Mn3Ir [Pm-3m] / MN12-SX / net magnetic moment 3.29 μB/atom
CuAgTe₄O₁₀ [P1̄, No. 2] / HLE16 / net magnetic moment 0.00 μB/atom
Ag₂RuBr₆ [R3̄, No. 148] / optB88-vdW / net magnetic moment 0.22 μB/atom
L12-ordered Pt₃Ni / r²SCAN / net magnetic moment 0.45 μB/atom
MgCrBr₆ [R3̄, No. 148] / r²SCAN / net magnetic moment 0.25 μB/atom
CrMn₂Ni [Fm3̄m, No. 225], +1.2% (001) biaxial strain / GGA-PBEsol (remark: doubtful) / net magnetic moment 1.03 μB/atom
Mn₂GeTe₄ [I4̄2m, No. 121] / GGA-PBEsol / net magnetic moment 0.00 μB/atom
HfTaMn₂ [P4/mmm, No. 123] / r²SCAN / net magnetic moment 0.14 μB/atom
VSn₃ [I4/mmm, No. 139] / r2SCAN+D3(BJ)-ATM / net magnetic moment 0.78 μB/atom
MnCo₃Se₄ [P4̄3m, No. 215] / v2-sregTM (remark: doubtful: the run may have ended in a false, metastable or unconverged electronic or spin state) / net magnetic moment 1.21 μB/atom
NiCo₂Sn₂ [P6̄m2, No. 187] / HSE12 (remark: not the ground state) / net magnetic moment 0.76 μB/atom
CuCrO2 [Cmcm], at 1.5 GPa / HSE / net magnetic moment 0.00 μB/atom
TiCoGe [P-62m] / DFT-LDA / net magnetic moment 0.00 μB/atom
NaLaVO4 [P4/nmm], -2.25% uniaxial strain along [001] / GGA-PBEsol (remark: not the ground state) / net magnetic moment 0.11 μB/atom
Mn₅Al₃ [Im3̄m, No. 229] / LDA (VWN) / net magnetic moment 1.34 μB/atom
MnCu₂Al Heusler alloy [Fm3̄m, No. 225] / r²SCAN / net magnetic moment 0.96 μB/atom; vs experiment: saturation moment per atom = 1.02 μB (printed as average moment per Mn atom)
MnAl₂ [P4/mmm, No. 123] / rSCAN / net magnetic moment 0.61 μB/atom
VRuCuZn [F4̄3m, No. 216] / r²SCAN / net magnetic moment 0.28 μB/atom
FePtNi2N [P4/mmm] / r2SCAN-L (remark: not the ground state) / net magnetic moment 0.01 μB/atom
triiron tetraselenide [Fd3̄m, No. 227] / PBEsol+SOC (remark: not the ground state) / net magnetic moment 0.53 μB/atom; vs experiment: Fe3Se4 (ordered NiAs type, C2/m): saturation moment per atom = 0.0986 μB
chromium(III) chloride [R3̄c, No. 167], using the MoCl₃ cell parameters / HSE / net magnetic moment 0.00 μB/atom; vs experiment: unstrained CrCl3 (rhombohedral low-temperature phase, R-3): saturation moment per atom = 0.75 μB (in a saturating field, 2 K, magnetization)
CsCl-type CoSi [Pm-3m], -1.5% biaxial strain in the (001) plane / WC / net magnetic moment 0.24 μB/atom
AuNi₂Zn [I4̄m2, No. 119], using the AuCu₂Zn cell parameters / r2SCAN+rVV10 / net magnetic moment 0.19 μB/atom
WMn₂Pt [P4/mmm, No. 123] / DFT-LDA / net magnetic moment 0.36 μB/atom